Simulation summary

KTh2Sb3 (P-3m1) / r2SCAN+rVV10 / mean atomic volume: 36.0 A^3/atom
NdBN2(01-12) (R-3c) / r²SCAN (remark: 4f levels left out) / VBM depth below vacuum: 3.05 eV
YSc3Hf5Ge8Se24 (Cm) / r2SCAN+D4 / shear modulus of elasticity: 24 GPa / elastic modulus: 57 GPa
CaThN2 (R-3m) / HSE / calculated electronic band gap: 2.24 eV
Ti(CN2)2(010) (Pbcn) / r2SCAN+rVV10 / surface energy σ: 0.52 J/m2
HfMo2O8 (P-31c), H_{i} defect / the study of a defect (r2SCAN+rVV10, against HSE06's band edges) / mid-gap defect formation energy in the most favourable chemical-potential limit: -0.15 eV
Ta36AuSi17C18(0001) (P-6m2) / r²SCAN / E_vac − EF: 4.77 eV
BaSc15Te16 (P-3m1) / r2SCAN+rVV10 / ΔEf: -1.34 eV atom⁻¹
Zn2TiGeO6 (R3) / r²SCAN / shear modulus of elasticity: 62 GPa / elastic modulus: 168 GPa
LaCuO3 (Pm-3m) / r2SCAN+U / B0: 192 GPa
MoB2(20-21) (P63/mmc) / r²SCAN / surface energy σ: 2.79 J/m2
GaCrSiO5 (Pnnm) / r²SCAN / density: 4.14 g/cm3 / formation energy ΔEcp relative to the most competing phases: 16 meV per atom / cohesive energy: 5.68 eV atom⁻¹
Se2O5 (P21/c) / r2SCAN+rVV10 / mean atomic volume: 15.2 A^3/atom; vs lab value: volume = 15.85 Å³/atom (diffraction)
Rb6Cu3MnTa2Se4S8(010) (Fddd) / r²SCAN / E_vac − EF: 4.00 eV
BaBiMn3AlO7 (P31c) / HSE (remark: the magnetic order is undecided) / magnetic moment: 0.00 μB/atom
KLiY2Ge2S6 (P21/m) / r2SCAN+rVV10 / ΔEf: -1.48 eV atom⁻¹
ZrSn2(011) (Fddd) / r²SCAN / E_vac − EF: 4.14 eV
Ba4Tb8Rh12Ir11 (P2/m) / r²SCAN / shear modulus of elasticity: 46 GPa / elastic modulus: 124 GPa
CaCN2 (R-3m) / r²SCAN / magnetic moment: 0.00 μB/atom
Ba6Bi4O (P4/mnc) / HSE / calculated smallest direct band-gap energy Eg,dir: 0.33 eV
Bi2B3Br3 (P1), non-spin-polarized / r2SCAN+rVV10 / density: 5.21 g/cm3 / cohesive energy: 3.94 eV atom⁻¹
Mn4Ir7Ge6 (Im-3m) / GGA-PBEsol / density: 13.19 g/cm3 / N(EF): 0.57 per eV per atom
Sc6Cu17Al7 (Fm-3m) / r²SCAN / shear modulus of elasticity: 65 GPa / elastic modulus: 166 GPa
Pb3CuRu4O14 (R-3m) / r²SCAN / mean atomic volume: 12.1 A^3/atom